| crystal | space group | system | observed | theory | remark | result |
|---|---|---|---|---|---|---|
| Mo growth on Mo(110) by thermal ALD, half-cycle A: MoO2F2, half-cycle B: CH3CH2OH | - | doses: 10 Pa for 2 s then 100 Pa for 10 s, with 5 s purges | - | a mean-field microkinetic model on rev-vdW-DF2 (worse than guessing on published processes) | this model missed its lab check; saturation is unsure, as dense layers rebuild the surface; no growth of Mo, with solid C favoured; that may be false, as this functional puts deposition too far uphill | net GPC (Mo, 200 °C) 0.00 atoms/nm² |
| adsorbate-free Cu(111) against non-crystalline Si3N4 with 4.3 NH2 and 4.3 NH per square nanometre | - | initial uptake of tetrakis(tert-butoxo)hafnium after the inhibitor acetylacetone (enol) (100 Pa; a layer with a one-molecule gap in each cell wherever it stays), precursor gas at 10 Pa | - | transition-state theory on r2SCAN+rVV10 (no better than guessing on published processes) | this method missed its lab check on sticking probabilities; first steps on ideal surfaces, not a film's selectivity; one patch of a glass that a learned potential made; the limits are for a further step that takes 1 s or no time; the slab has a lower form; this approach missed its lab check on selectivity; uptake on Cu(111) may be too high | lower bound on log10(r_uptake on Cu(111) / r_uptake on Si3N4) at 150 °C -12.9; lower bound on log10(r_uptake on Cu(111) / r_uptake on Si3N4) at 250 °C -10.9; lower bound on log10(r_uptake on Cu(111) / r_uptake on Si3N4) at 350 °C -8.9; upper bound of log_10(r_Cu(111)/r_Si3N4), r = uptake rate, at 150 °C -5.4; upper bound of log_10(r_Cu(111)/r_Si3N4), r = uptake rate, at 250 °C -4.7; upper bound of log_10(r_Cu(111)/r_Si3N4), r = uptake rate, at 350 °C -3.5 |
| perovskite BaTiO3 with 5 Ca for Ba in 8 formula units | - | one quasi-random cell, stress-free, space group Pmm2, pseudocubic axes a ≤ b ≤ c | - | r2SCAN+rVV10 | not checked against measurements; the perovskite cell's tilts and polarity may come from its cation order; the cell is polar, so this may be a frozen ferroelectric's response; includes local shifts around the defects | ionic polarization calculated from formal charges 34.1 μC/cm2 |
| GaN (P63mc) with Be on 2.08% of the Ga sites (9.2×10²⁰ cm⁻³) | - | periodic array of neutral dopants, at the undoped r2SCAN lattice, no spin-orbit coupling | - | TASK on r2SCAN geometries | the same calculation in HSE06 missed its lab check | Burstein–Moss shift of the undoped host at the same hole concentration in the rigid-band approximation 0.235 eV; optical effective mass m*_opt (undoped host, rigid bands, same hole concentration) 1.41 m_0; unscreened plasmon energy of the undoped host at matched hole density in the rigid-band approximation (RBA) 0.946 eV |
| gaseous SiO | - | name: silicon monoxide | - | CCSD(T)//ωB97X-D3(BJ) | - | ionization energy without geometry relaxation 11.57 eV; ionization energy (adiabatic) 11.55 eV |
| hafnium diboride | P6/mmm, #191 | vacancy-mediated Cu diffusion, at a Hf lattice site with a paired Hf vacancy, rich limits bounded by the pure elements or by spontaneously forming vacancies, no competing compounds included | - | DFT (r2SCAN) | this method missed its lab check; may not be converged with the cell's size; an upper bound; diffusion in real samples may be far faster | diffusion activation energy at the equilibrium vacancy concentration under Hf-rich conditions 9.31 eV; diffusion activation energy at the equilibrium vacancy concentration under B-rich conditions 6.10 eV |
| bare (111) facet of bixbyite-structured In2O3 | - | reaction In* + 3 HCl(g) + NMe3(g) → In vacancy holding 3 H + InCl3(NMe3)(g) at a top In atom (originally bonded to 5 O), surface unit cell of 1.78 nm² | - | r2SCAN+rVV10 | not checked against measurements; the last uptake includes an O atom's return to its site | overall reaction energy per atom removed -2.94 eV |
| wurtzite AlN co-doped with B (4.17% of cation sites) and Gd (4.17% of cation sites) | - | fully relaxed, single Al44B2Gd2N48 SQS | - | hybrid DFT (HSE06) | - | stiffened longitudinal acoustic velocity along c 10.39 km s⁻¹ |
| Hf5Si4 | P41212 | - | - | r2SCAN+rVV10//rev-vdW-DF2 | - | enthalpy of formation -0.87 eV atom⁻¹ |
| amorphous InGaZnO4 (cooled at 3 K/ps) | - | O atom (bonded to 3 In and 1 Ga at 1.85 to 2.30 Å), defect-free, quenched sample 8 | - | LAK on r2SCAN geometries | such values missed their lab check; a learned potential made the glass | NQCC C_Q for ¹⁷O -3.05 MHz |
| 4H-silicon carbide | - | substitutional Zn on the Si site, 4H structure, hexagonal Si lattice site, charge-neutral, spin moment 2 μB | - | PBEsol (partly with r2SCAN force constants) + T-matrix | not checked against measurements; leaves out scattering by the defect's spin or reorientation; rough, as its electronic state depends on the k-points; sensitive to a small gap between the defect's levels | phonon-scattering resonance frequency f_res 4.7 THz |
| vacant O site with sulfur introduced, located close to where amorphous Al2O3 meets the (001) face of bixbyite In2O3 | - | in bixbyite In2O3, 0.0 Å from interface 1 | - | hybrid DFT (HSE06) | one site in one model; shallow levels aren't counted | stable charge state across the band gap of bixbyite In2O3 0.00 e |
| Hf0.5Zr0.5O2 in the tetragonal P42/nmc structure with Ga replacing 6.25% of the cations, charge-balanced by vacancies on 1.56% of the O sites | - | polar-phase (001) in-plane lattice, ε∥ = 0%, this phase in its lowest-energy epitaxial orientation, single quasirandom Hf15Zr15Ga2O63 supercell | - | DFT-PBEsol | the same calculation in r2SCAN+rVV10 missed its lab check; the tetragonal cell is distorted, and is tetragonal only on average | total energy relative to the ferroelectric orthorhombic (Pca2_1) film 16.2 meV per formula unit |
| In2 Ir1 Sr1 | Cmcm, #63 | lattice constants a < c < b | a = 4.348, b = 11.026, c = 7.986 Å (powder, X-ray diffraction, on the paper's own axes) | DFT (r2SCAN) | - | cell parameter a 4.373 angstrom; unit-cell edge length b 11.075 angstrom; c-axis lattice parameter 8.015 angstrom |
| TiO2:Al,H (rutile, 1 Al_Ti + 1 H_i in 8 f.u.) | - | most stable arrangement found, (001)-oriented film, +2% in-plane biaxial strain, P1 symmetry, axes of the ideal rutile cell, a ≤ b | - | r2SCAN+rVV10 | this method missed its lab check; r2SCAN+rVV10 missed a lab check of how strain shifts anatase's soft mode; undoped rutile TiO2 comes out much too soft | soft-mode frequency (E ∥ a) 46 1/cm; soft phonon frequency for polarization along b 105 1/cm; c-axis soft-mode frequency 98 1/cm; relative contribution of the soft mode to the lattice dielectric constant along a 0.21; fractional soft-mode contribution to ε_ion along b 0.20; soft-mode fraction of the ionic dielectric constant along c 0.49 |
| monoclinic HfO2 | P21/c | Ta on Hf's site, net spin 1 μB at charge 0 and 2 μB at charge -1 | - | DD-r2SCAN + one-dimensional multiphonon theory with HSE06 coupling | from an extrapolated curve; such values missed their lab check badly, and real capture can be far faster | electron-capture cross section of the 0 charge state at 300 K, direct multiphonon process 4.6e-15 cm² |
| dissociation of adsorbed CH3CH into adsorbed CH3C and H on the Al/Co-terminated CoAl(110) surface | - | - | - | harmonic transition-state theory on rev-vdW-DF2 | this method missed its lab check on barriers | base-10 logarithm of the forward reaction rate constant in s⁻¹ at 200 °C 13.0; base-10 logarithm of the forward reaction rate constant in s⁻¹ at 300 °C 13.0; base-10 logarithm of the forward reaction rate constant in s⁻¹ at 400 °C 13.0; log10 of the backward rate constant in site⁻¹ s⁻¹ at 300 °C and unit coverages 5.3 |
| Zr(NEtMe)4 adsorbed on β-Si3N4(0001) with 6.0 F and 6.0 NH per nm² | - | coverage 0.67 × 10¹⁴ cm⁻², molecular state | - | r2SCAN+rVV10 | - | nearest nonbonded approach of adsorbate H to surface H 1.98 angstrom |
| Co(CO)2(NO)/CoSi2(111) (Si-terminated, Si precoverage 16.1 nm⁻²) | - | 1.12 nm² surface supercell | - | rev-vdW-DF2 | - | Bader charge on the adsorbate (net) -0.79 e; adsorbate-induced work function change 0.00 eV; maximum harmonic vibrational wavenumber of the adsorbate 2025 1/cm |
| the reaction WO2Cl2(g) + 5 SiH4(g) → WSi2(s) + SiCl2(g) + 2 SiO(g) + 10 H2(g) | - | - | - | ωB97M-V with measured sublimation enthalpies and rev-vdW-DF2's formation energy of the solid | this method missed its lab check | enthalpy change of the reaction at 298 K 0.90 eV |
| the gas-phase ion-pair formation e⁻ + GeF2Cl2 → GeFCl2⁺ + F⁻ + e⁻ | - | - | - | PBE0-D3(BJ)//ωB97X-D3(BJ) | not checked against measurements | thermochemical reaction threshold ΔE(0 K) 10.68 eV |
| gas-phase reaction SiCl(CH3)3 + SiH3OSiOSiH3 → Si(CH3)3(SiCl(OSiH3)2) | - | second reactant: a molecular model of a twofold Si, which is a silylene; surface modeled: silica | - | r2SCAN-D4//ωB97X-D3(BJ) | not checked against measurements | enthalpy change of the reaction at 298 K -147.0 kJ mol⁻¹ |
| NbOI2-structured NbOI2 in the monolayer limit | - | in a form with the cell's two metals shifted opposite ways, on the polar form's lattice | - | DFT-PBEsol | not checked against measurements | energy relative to the polar phase 0.24 meV per 8-atom cell |
| hydroxylated m-ZrO2(-111) with 4.5 bridging OH/nm² | - | tricarbonyl(trimethylenemethane)ruthenium adsorbed on a full inhibitor layer of trimethoxy(propyl)silane (bound by Si(nPr)(OMe)3 + H* → SiC5H13O2* + CH4O; 2.3 per nm²), 1.33 nm² surface unit cell | - | optB88-vdW//r2SCAN+rVV10 | not checked against measurements; includes a rearrangement of the surface | molecular E_ads, negative for exothermic adsorption -0.58 eV |
| rhombohedral yttrium oxyfluoride | - | substitutional Sn on the Y site | - | r2SCAN with HSE06 band edges | a further charge may be stable; this method missed its lab check | maximum stable charge state, q_max 1 e; minimum stable charge state -1 e |
| Ga single atom on pristine 1T-phase ZrS2 monolayer, free-standing | - | where the atom settles on the sheet | - | r2SCAN+rVV10 | this method missed its lab check | distance of the atom from the monolayer mid-plane 3.16 angstrom |
| amorphous In-Ga oxide (In:Ga = 1:5) | - | Ga atom (neighbours O at 1.84, 1.89, 1.91 and 1.93 Å; nearest metal Ga at 3.13 Å; 4.45 Å from the defect) at an O vacancy (charge +1; the missing O was bonded to 2 In and 2 Ga; nearest metals Ga at 2.1 Å, In at 2.2 Å, In at 2.2 Å, Ga at 2.6 Å and Ga at 3.1 Å) | - | DFT (r2SCAN) | not checked against measurements; a learned potential made the glass; this method's Ga and In couplings were 30 to 70% too small in two measured radicals; the isotropic part lacks core polarization; this form is never the stable one in HSE06 | Fermi contact term of the ⁶⁹Ga nucleus 131 MHz; ⁶⁹Ga principal HFCC (smallest in magnitude) 127 MHz; intermediate-magnitude principal value of the ⁶⁹Ga hyperfine tensor 127 MHz; ⁶⁹Ga hyperfine coupling Azz (largest-magnitude principal value) 138 MHz |
| the gas-phase dissociative ionization e⁻ + Ta(NtBu)(NEt2)3 → Ta(NEt2)3 + NtBu⁺ (rearranged) + 2 e⁻ | - | - | - | PBE0-D3(BJ)//ωB97X-D3(BJ) | not checked against measurements | thermochemical reaction threshold ΔE(0 K) 12.14 eV |
| gas-phase reaction Ru(C2H5)Cp(CO)2 + HOSiH2OSiH2OH → Ru(OSiH2OSiH2OH)Cp(CO)2 + C2H6 | - | second reactant: a molecular model of a pair of neighbouring silanols; surface modeled: silica | - | ωB97M-V//ωB97X-D3(BJ) | - | κ_Eckart (highest TS, 100 °C) 1; κ_Eckart (highest TS, 200 °C) 1; κ_Eckart (highest TS, 300 °C) 1; κ_Eckart (highest TS, 400 °C) 1 |
| gaseous H3PO3 | - | name: phosphonic acid | - | ωB97M-V//ωB97X-D3(BJ) | - | ionization energy without geometry relaxation 11.48 eV |
| α-cristobalite SiO2(101) with 4.9 single silanols per nm² | - | reaction O-SiMe3* + O3 → O-SiMe2(OOOMe)* (oxidant's insertion; following O-H* + SiMe3(NMe2) → O-SiMe3* + HNMe2; the grafted Si is bonded to one O of the surface), 1.63 nm² cell | - | transition-state theory on rev-vdW-DF2//r2SCAN+rVV10 | not checked against measurements; one determinant describes ozone poorly | log10(k/s⁻¹) from the adsorbed state at 300 °C 2.0; log10(k/s⁻¹) from the adsorbed state at 400 °C 3.4 |
| SiO2 on Si0.75Ge0.25(110) strained to Si | - | Si dangling bond (backed by three Si, a centre of the Pb family) near the interface, 1.0 Å into the Si0.75Ge0.25 from interface 1 | - | hybrid DFT (HSE06) | one site in one model | net magnetic moment (spin only) in charge state +1 0.00 Bohr magnetons; d_min of the Si atom (bond to Si, q = +1) 2.306 angstrom; intrinsic atomic orbital (IAO) partial charge of Si in charge state +1 0.13 e |